DFT results

Formula, Symmetry, System, experimental value, Method, Atomic volume [A^3/atom]
Al4NSb3, I-42m, -, -, r2SCAN+SOC, 22.9
CaInAlCl5F, P1, -, -, HSE06, 27.2
B2 LiPd, -, +1% biaxial strain in the (111) plane, unstrained LiPd (Pm-3m): volume 13.19 Å³/atom (diffraction), PET-MAD-S 1.6 (machine-learned potential), 13.2
bismuth oxyfluoride (BiOF), R-3m, -, BiOF (P4/nmm): volume 14.57 Å³/atom (diffraction), PBEsol+D3(BJ), 15.1
SrMg2SbBi, P3m1, -, -, r²SCAN, 31.2
BaRh2Cd, R-3m, -, -, HSE06, 25.4
alpha-cristobalite silica, P41212, +0.5% biaxial strain in the (001) plane, unstrained SiO2 (P41212): volume 14.35 Å³/atom (diffraction), Tersoff (force field), 15.4
Ta2ZrSi3C6, P3m1, -, -, HSE12s, 12.5
fluorite-type AuIn2, -, +0.5% biaxial strain in the (110) plane, unstrained AuIn2 (Fm-3m): volume 22.91 Å³/atom (diffraction), HSE06, 23.9
Li2YScI8, C2/m, -, -, optB88-vdW, 36.4
magnesium orthovanadate (Mg3V2O8), R-3m, -, -, r²SCAN, 10.9
lanthanum yttrium oxide (LaYO3), P-3m1, -, -, r²SCAN, 15.0
K2PBr5, C2, -, -, rMS-RPBEl, 47.2
Ba2N2Cl, C2/c, -, -, r²SCAN, 23.7
SrPd2In, P63/mmc, -1% uniaxial strain along [11-20], -, HSEsol, 23.0
Ta3Au, Cmmm, -, Ta3Au (Pm-3n): volume 17.78 Å³/atom (diffraction), TM, 17.5
PtPdGeSi, Pmn21, -, -, HSEsol+SOC, 15.1
V2CuS4, Imm2, at 20 GPa, -, HSEsol, 13.6
ordered GaSn0.5Si0.5Se, R3m, -, -, r2SCAN+rVV10, 25.7
BaMgS2O8, R-3, +1.2% biaxial strain in the (10-10) plane, -, r²SCAN, 12.9
La2Sc2AlN5, R3m, -, -, r²SCAN, 13.4
Mo3Ag, P2/m, -, -, PET-OMat-S (machine-learned potential), 16.2
HfSnPtSe6, R3, at 3 GPa, -, HSE06+D3(BJ), 21.8
AgBS2, I-42d, -, -, LDA, 15.3